DFT results

## LaSmRh4Si4 (space group Cmmm), -1% biaxial strain in the (010) plane
DFT-PBEsol results
average volume per atom: 16.7 Å^3/atom

## Hg₃S₂Se (space group P6₃mc), +3% biaxial strain in the (0001) plane
PET-OMat-S+D3(BJ) (machine-learned potential) results
average volume per atom: 28.0 Å^3/atom

## ordered Mg₀.₂₅Zn₀.₇₅Se (space group C2/m)
DFT-r2SCAN results
average volume per atom: 19.4 Å^3/atom

## La₄CoAg₂ (space group C2/m), at 6 GPa
DFT-r2SCAN results
average volume per atom: 24.3 Å^3/atom

## NbFe₂Ni₈ (space group C2/m)
PET-OMat-S (machine-learned potential) results
average volume per atom: 11.6 Å^3/atom

## LaRu₂GeSi (space group I4mm)
DFT-r2SCAN results
average volume per atom: 18.3 Å^3/atom

## Ti₂Pt₃S₃Se₇ (space group P3m1)
rev-vdW-DF2 results
average volume per atom: 20.7 Å^3/atom

## HfSnPtSe6 (space group P3m1)
r2SCAN+D3(BJ) results
average volume per atom: 24.3 Å^3/atom

## V₇Co (space group Im3̄m)
r2SCAN+rVV10 results
average volume per atom: 12.6 Å^3/atom

## TbNiC₂ (space group Amm2)
DFT-r2SCAN results
average volume per atom: 12.2 Å^3/atom

## strontium hafnium selenide (SrHfSe₃) (space group Cmcm)
DFT-PBEsol results
average volume per atom: 26.1 Å^3/atom

## anatase titanium(IV) oxide (space group I4₁/amd)
GFN1-xTB (tight binding) results
average volume per atom: 10.2 Å^3/atom
observed: volume = 11.36 Å³/atom (diffraction)

## Ge3SnSe2Te2 (space group P4mm), -0.8% uniaxial strain along [110]
DFT-HSE06 results
average volume per atom: 26.0 Å^3/atom

## Hf₄AlC₃ (space group P6₃/mmc), +0.5% biaxial strain in the (11-20) plane
DFT-PBEsol results
average volume per atom: 14.5 Å^3/atom

## NbCo₂Ag (space group Fm3̄m)
rMS-RPBEl results
average volume per atom: 13.5 Å^3/atom

## RhSn (space group P2₁3)
BEEF-vdW results
average volume per atom: 17.9 Å^3/atom
observed: volume = 16.90 Å³/atom (diffraction)

## ordered PbS₀.₅Se₀.₂₅Te₀.₂₅ (space group P3m1)
MACE-MPA-0 (machine-learned potential) results
average volume per atom: 37.7 Å^3/atom

## Ta3Os (space group Pm-3n), -0.75% uniaxial strain along [110]
DFT-r2SCAN results
average volume per atom: 17.0 Å^3/atom

## TaPd₆Zn (space group P4/mmm), at 12 GPa
DFT-PBEsol results
average volume per atom: 13.9 Å^3/atom

## K2MgCoH6 (space group P-3m1)
PET-OMAD-S (machine-learned potential) results
average volume per atom: 14.1 Å^3/atom

## Ag₇Al (space group Fm3̄m)
DFT-PBEsol results
average volume per atom: 16.5 Å^3/atom

## La₂PdCu (space group P4/mmm)
DFT-PBEsol results
average volume per atom: 23.3 Å^3/atom

## beta-cristobalite-type germanium(IV) oxide (space group I4̄2d)
PET-MAD-S 1.6 (machine-learned potential) results
average volume per atom: 16.0 Å^3/atom
observed: GeO2 (P42/mnm): volume = 9.21 Å³/atom (diffraction)

## CoAg4Cu5 (space group P3m1)
PET-OMat-S (machine-learned potential) results
average volume per atom: 14.3 Å^3/atom